DFT results

Within r2SCAN, BaRuO₃ (P3m1) (remark: without LO-TO splitting) is found to have a highest zone-center phonon of 667 cm⁻¹. Experimentally, BaRuO3 (9-layer polytype, R-3m) has a highest zone-centre phonon of 625 cm⁻¹ (single crystal, 300 K, Raman scattering).
InNbTeO₅(TeO₃) (Pca2₁) was studied in r2SCAN (remark: without LO-TO splitting), where its highest zone-center phonon equals 922 cm⁻¹.
(H₃O)₂ZrF₆ (C2/c) was studied in r2SCAN+rVV10 (remark: without LO-TO splitting), where its highest zone-center phonon equals 3111 cm⁻¹.
BaMnRuO₆ (P312) was studied in r2SCAN+U (remark: has imaginary modes; without LO-TO splitting), where its highest zone-center phonon equals 709 cm⁻¹.